DFT-PBEsol predicts that LaLuP₂ (P4/mmm) has a mass per unit volume of 6.596 g/cm3, an avg. NN distance rNN of 2.863 Å, an a of 4.065 Å, a unit-cell parameter c of 5.726 Å and a Lu-site bond length averaged over the 6 nearest neighbours of 2.870 Å.
DFT-PBEsol predicts that Bi₂WO₆ (Aea2) (6 GPa) has a V/N of 13 A^3/atom. Experimentally, Bi2WO6 (Pca21) at ambient pressure has a volume of 13.53 Å³/atom (296 K, diffraction).
DFT-PBEsol gives Ru₃Ir (P6̄m2) a near-Fermi-level density of states (DOS, window half-width ≈ 0.2 eV) of 0.753 states/eV per atom, a mean Fermi velocity ⟨vF⟩ of 6.122 10⁵ m/s, an intraband plasma frequency ωp (isotropic average) of 7.996 eV, a ħω_p,ab of 8.347 eV, a c-axis Drude plasma frequency of 7.243 eV and a directionally averaged resistivity–mean free path product of 5.239 10⁻¹⁶ Ω m².
hybrid DFT (HSE06) predicts that Mn₂CoAl (F4̄3m) (ε_[001] = +0.5%, uniaxial) has a V/N of 13 A^3/atom.
DFT (LDA) gives VAsP (C2/m) a formation energy of -0.6 eV/atom.
DFT-PBEsol gives In₂Al₄AsP₃Sb₂ (C2) a bulk modulus of 66 GPa.
DFT-PBEsol predicts that YPtAs (P6₃mc) has an elastic modulus C33 of 122.9 GPa, an elastic modulus C44 of 46.34 GPa, a Hill-averaged Poisson ratio of 0.330, a longitudinal sound speed in the polycrystalline material of 4.234 km/s, a polycrystalline shear wave velocity of 2.131 km/s and a θD from the mean sound velocity of 263.5 K.
DFT-PBEsol gives Si₁₀GeC (Cm) a V/N of 18 A^3/atom.
hybrid DFT (HSE06) predicts that Mn₂N (P6₃/mmc) has a near-Fermi-level density of states (DOS, window half-width ≈ 0.2 eV) of 0.468 states/eV per atom, a Hill-averaged shear modulus GH of 216.8 GPa, a modulus of elasticity (Hill average) of 529.9 GPa, an elastic modulus C11 of 582.0 GPa, an elastic modulus C12 of 157.0 GPa and an elastic modulus C13 of 164.6 GPa.
hybrid DFT (HSE06) gives In6WO12 (R-3) a calculated VBM–CBM gap of 3.7 eV.
PET-OMat-S (machine-learned potential) predicts that Ga₄As₂BiP (I4̄) (+0.8% (110) biaxial strain) has a softest optical mode frequency at q = 0 (negative if unstable) of 61.55 cm⁻¹.
DFT (r2SCAN) predicts that SnPb₂SSeTe (Amm2) has a V/N of 30 A^3/atom.
HSEsol predicts that CoSi2 (I4/mcm) has a near-Fermi-level density of states (DOS, window half-width ≈ 0.2 eV) of 0.236 states/eV per atom.
DFT (r2SCAN) gives NbPd₂Al (P4/mmm) (2 GPa) a V/N of 15 A^3/atom.
hybrid DFT (HSE06) gives Nb₂ReZn (P4/mmm) a formation energy of -0.2 eV/atom.
r2SCAN+D3(BJ) predicts that AlTe (R-3m) (-1.5% biaxial strain in the (0001) plane) has a lattice strain perpendicular to the (0001) planes of 0.825 %.